DFT results

When K2OsZnC6N6 [Fm-3m, cubic] is calculated with DD-r2SCANH, the calculated bandgap is 6.1 eV.
When TiPtCu2 [Cmcm, orthorhombic] is calculated with EAM (force field), the V/N is 14 A^3/atom.
We ran r²SCAN on PbLaO2Br [I4mm] and found that its calculated bandgap is 3.4 eV.
When MnFeSn2 [Fm-3m] is calculated with HSE12s, the lowest zone-centre optic mode frequency (negative when imaginary) is 62.69 1/cm.
When Gd3ScO [Pm-3m, cubic] (at 1.5 GPa) is calculated with SevenNet-0 (machine-learned potential) (remark: not the ground state; without LO-TO splitting), the maximum zone-center phonon frequency (no LO-TO splitting) is 166 1/cm.
We ran r²SCAN on Mg3RuGa3Ge2 [P-62m, hexagonal] and found that its V/N is 17 A^3/atom.
When ScTiAg [P4/nmm, tetragonal] is calculated with r²SCAN, the c-axis resistivity–mean free path product is 23.61 10⁻¹⁶ Ω m².
We ran r²SCAN on Ni3AgAu2In6 [R-3, rhombohedral] and found that its lattice parameter a is 7.233 angstrom, its c lattice constant is 15.67 angstrom, its density is 9.591 g/cc, its mean nearest-neighbor separation is 2.623 angstrom, its distance from indium to the closest atom in its first coordination shell is 2.637 angstrom and its maximum distance from In to its first-shell neighbors is 2.858 angstrom.
We ran LDA on Y2ScNiCu2Al3 [Amm2, orthorhombic] and found that its E_f is -0.5 eV per atom.
When BaN6 [Fddd, orthorhombic] is calculated with r2SCAN+D3(BJ), the directionally averaged hole effective mass (harmonic mean) is 5.186 m0.
When Pd2Cu2Sn [I4mm, tetragonal] is calculated with vdW-DF-cx, the V/N is 15 A^3/atom.
When Be3Mg2CdSe6 [C2] is calculated with GGA-PBEsol, the effective mass of electrons is 0.19 m0.
We ran SevenNet-l3i5 (machine-learned potential) on ScZrZn [P4/nmm, tetragonal] and found that its c44 is 44.10 GPa, its isotropic Poisson ratio (VRH) is 0.345, its polycrystalline longitudinal elastic wave velocity vl is 4.762 km/s, its polycrystalline transverse sound velocity is 2.316 km/s and its θD from elastic constants is 282.0 K.
When Al7P2As3Sb2 [R3m, rhombohedral] is calculated with PBE0-1/3, the calculated bandgap is 2.1 eV.
When PbGe4Si [P3m1] is calculated with MACE-MPA-0 (machine-learned potential), the lowest zone-centre optic mode frequency (negative when imaginary) is 42.39 1/cm.
We ran TM on rutile HfO2 (-1% equibiaxial strain in (001)) and found that its V/N is 12 A^3/atom. When unstrained HfO2 (P21/c) is measured, the volume is 11.53 Å³/atom (diffraction).
We ran r²SCAN on Sn5GeC4 [Imm2, orthorhombic] and found that its N(E) within ~0.4 eV of EF is 0.090 states/eV per atom and its Γ-point frequency of the computational cell's topmost phonon branch is 597.8 1/cm.
We ran r²SCAN on Co2Zn2Si [P-3m1] (on the lattice of Co2Al2Si) and found that its intrinsic resistivity at 300 K is 15 micro-ohm cm.
When AlInGa4PAs5 [Pmm2, orthorhombic] is calculated with HSE06, the E_f is -0.5 eV per atom.
We ran SevenNet-0+D3(BJ) (machine-learned potential) on CaGa2O4 [P2_1, monoclinic] and found that its G_VRH is 34.54 GPa, its polycrystalline Young's modulus (Hill) is 85.13 GPa, its isotropic Poisson ratio (VRH) is 0.232, its polycrystalline longitudinal elastic wave velocity vl is 4.832 km/s, its polycrystalline transverse sound velocity is 2.853 km/s and its θD from elastic constants is 394.1 K.
When wurtzite SiGe (at 4 GPa) is calculated with rSCAN, the calculated Eg^dir is 0.895 eV.
We ran LAK on Mg8In [I4/mmm, tetragonal] (remark: doubtful: it includes the strain energy of another functional's geometry) and found that its E_f is 0.0 eV per atom.
When Pd2CuAl3 [P4/mmm, tetragonal] is calculated with r2SCAN+rVV10, the calculated bandgap is 0.0 eV.
When BiAlF6 [R-3, rhombohedral] (at 16 GPa) is calculated with GGA-PBEsol, the lowest zone-centre optic mode frequency (negative when imaginary) is 75.57 1/cm.
We ran GGA-PBEsol on Cu2Ni3Sn2 [R-3m, rhombohedral] and found that its bulk elastic modulus is 136 GPa.
When SrO2 [Cmcm, orthorhombic] is calculated with r²SCAN (remark: without LO-TO splitting), the maximum zone-center phonon frequency (no LO-TO splitting) is 888 1/cm. Measurements on SrO2 (I4/mmm) find a highest zone-centre phonon of 865 cm⁻¹ (powder, Raman).
When L10 NiPd [P4/mmm] is calculated with HSE06, the E_f is -0.2 eV per atom.
When BeCdZn2S4 [R3m, rhombohedral] (+3% equibiaxial strain in (0001)) is calculated with GGA-PBEsol, the strain energy is 13.93 meV atom⁻¹ and the ⟨σ∥⟩ (tension positive) is 3.736 GPa.
We ran GGA-PBEsol on Ti3AuN [Pm-3m, cubic] (+1% equibiaxial strain in (001)) and found that its N(E) within ~0.2 eV of EF is 0.955 states/eV per atom, its electron spin polarization in an energy window around EF is 22.66 %, its largest on-site spin moment is 0.162 Bohr magnetons, its strain energy is 2.570 meV atom⁻¹ and its ⟨σ∥⟩ (tension positive) is 3.328 GPa.
When Al4PAs3 [P3m1, trigonal] is calculated with PET-OMat-S (machine-learned potential), the V/N is 23 A^3/atom.
When AlNbO4 [F-43m] is calculated with HSE06, the V/N is 23 A^3/atom.
We ran HSE06 on RbC2N2Br [C2/m, monoclinic] (in the unit cell of KC2N2Br) (remark: doubtful: the cell isn't fully relaxed) and found that its calculated bandgap is 6.9 eV.